## SrCO3 (strontium carbonate) in R3m
r2SCAN meta-GGA results
electron effective mass m*: 0.88 m_0

## CaAg in Cmcm
HSE06 hybrid DFT results
atomic volume: 28.0 Å³/atom
measured: volume 27.05 Å³/atom (diffraction)

## Hf4IrAg in P4/mmm
optB88-vdW results
computed bandgap: 0.00 eV

## MgRhZn in Pm
PET-MAD-S 1.6 (machine-learned potential) results
remark: doubtful; without LO-TO splitting
highest Γ-point phonon frequency: 321 cm-1

## Sr2SnO4 in Pbam
r2SCAN meta-GGA results
E_f: -2.61 eV atom⁻¹

## H4PbNCl3 in R3, +2.25% shear strain between [1-100] and [0001]
DFT (PBEsol) results
computed bandgap: 2.61 eV

## Mg2Cd3SSe4 in R3m, +1.5% biaxial strain in the (0001) plane, other dimensions held
r2SCAN meta-GGA results
remark: without LO-TO splitting
highest Γ-point phonon frequency: 321 cm-1

## Cu2Ga2Te3S in C2
HSE12s results
compression modulus: 56 GPa